r2SCAN predicts that a neutral O vacancy in PrGaO3 in Pnma (O-rich) has a formation energy of 5.74 eV.
the study of doping limits (r2SCAN+rVV10, against HSE06's band edges) gives Na3ScGe2Se6 in C2 a p-type pinning level E_pin − E_VBM of 1.06 eV, an n-type doping limit below the CBM of 1.21 eV and a min(n-type doping limit below CBM, p-type doping limit above VBM) of 1.06 eV.
r2SCAN+rVV10 gives tin disulfide in I4̄2d, No. 122 an enthalpy of formation of -0.41 eV atom⁻¹. Experimentally, SnS2 (berndtite, P-3m1) has a formation enthalpy of -40 kcal/mol.
r2SCAN predicts that the zirconium tungsten nitride Zr₃WN₆ in Ia3̄, No. 206 has a computed energy band gap of 1.28 eV.
G0W0@r2SCAN gives NiAl2O4 in Imma (start: r²SCAN) a r2SCAN+G0W0 band gap of 4.10 eV, a minimum spin-conserving direct band gap (r2SCAN+G0W0) of 4.10 eV, a CBM spin splitting (G0W0, r²SCAN starting point) of 0.00 eV and a valence band edge spin splitting (G0W0 on r2SCAN) of 0.00 eV. Experiment gives NiAl2O4 (spinel, Fd-3m) an optical gap of 3.34 eV (ceramic, 298 K, direct-transition plot, UV-Vis absorption).
r2SCAN+rVV10 gives Mg10ZnO10(OH)F in R3m a ρ of 3.81 g/cc, a decomposition energy (negative if stable) of 25 meV/atom and an atomization energy per atom of 5.10 eV atom⁻¹.
B3LYP predicts that In₂VO₄(AsO₄) in Amm2, No. 38 has a computed energy band gap of 4.27 eV.
r2SCAN gives intermetallic Sm₅Ag₈In₃ in Pm3̄m, No. 221 a bulk modulus B0 of 73 GPa.
HSE06 gives cadmium aluminate in Pnma, No. 62 a computed energy band gap of 4.44 eV.
r2SCAN predicts that Ba2LuGaSe5 in Cmc21 has a ρ of 5.76 g/cc, a decomposition energy (negative if stable) of 6 meV/atom and an atomization energy per atom of 4.55 eV atom⁻¹.
r2SCAN gives LaYTeO₆ in P321, No. 150 a volume of 14.6 Å³ per atom.
r2SCAN gives KSr₂GdSn₁₂O₁₆ in P3, No. 143 an enthalpy of formation of -1.79 eV atom⁻¹.
r2SCAN+rVV10 gives the Ir₂SiS₃(010) surface in Pc, No. 7 a work function Φ of 5.20 eV.
r2SCAN+rVV10 gives O3-NaScO₂ a volume of 11.5 Å³ per atom. In experiments on NaScO2 (R-3m), the volume is 11.77 Å³/atom (diffraction).
HSE06 gives LaMgBePN₄ in P1, No. 1 a computed energy gap including spin-orbit interaction of 3.72 eV and a decomposition energy (negative if stable) of 33 meV/atom.
the study of a defect (r2SCAN, against HSE06's band edges) predicts that interstitial Cu in Be3WN4 in Pmn21 has an E_form (mid-gap Fermi level, growth conditions favoring the defect) of 2.85 eV and a formation energy of interstitial Cu at mid-gap, referenced to elemental Cu of 2.85 eV.